{"formula": "triclinic (OF2)(PF5)", "sg": "P-1, #2", "xc": "r2SCAN+rVV10", "volume [Å³ per atom]": 13.4}
{"formula": "cubic Hg3In2", "sg": "I-43d, #220", "xc": "r2SCAN, for the best-conducting or the mean polarisation", "lowest plasmon resonance energy (max-conductivity or avg. polarization) [eV]": 9.35}
{"formula": "monoclinic NaNbSiO5", "sg": "P2_1/c, #14", "xc": "r2SCAN+rVV10", "G [GPa]": 55, "E-modulus [GPa]": 139}
{"formula": "tetragonal GaHf2TaO8", "sg": "I-42m, #121", "xc": "r²SCAN", "volume [Å³ per atom]": 10.6}
{"formula": "Cs3Rh2Cl9", "sg": "P63/mmc", "xc": "a photodiode's simulation (drift-diffusion, with HSE06's gap and AMSET on r2SCAN's bands)", "product of 3 dB bandwidth and QE [GHz]": 0.00, "quantum efficiency under 430 nm illumination [%]": 0.00}
{"formula": "FeCoAlSi", "sg": "F-43m", "xc": "GGA-PBEsol", "K0 [GPa]": 233}
{"formula": "orthorhombic CaMnB4", "sg": "Pbam, #55", "xc": "r²SCAN", "calculated density [g/cc]": 3.96, "E_hull (compound itself excluded from the hull) [meV/atom]": 10, "energy of cohesion [eV/atom]": 5.45, "DOS(EF) [per eV per atom]": 0.14}
{"formula": "monoclinic ordered Ga0.75Al0.25N", "sg": "Cm, #8", "xc": "an optimally tuned hybrid (PBE-based)", "tuned short-range Hartree–Fock exchange fraction [%]": 26.5, "mean-square spread of the Wannier orbital chosen for optimal tuning [Å²]": 1.39}
{"formula": "MgIr2P2", "sg": "P3221", "xc": "GGA-PBEsol", "volume [Å³ per atom]": 16.8}
{"formula": "γ-Cu2V2O7", "xc": "r2SCAN+U", "volume [Å³ per atom]": 12.2, "measured": "volume = 12.24 Å³/atom (diffraction)"}
{"formula": "bixbyite-type Al2O3", "xc": "HSE", "magnetic moment [Bohr magnetons per atom]": 0.00}
{"formula": "(20-21)-oriented hexagonal HfN surface", "sg": "P6_3/mmc, #194", "xc": "GGA-PBEsol", "surface energy [J/m²]": 2.23}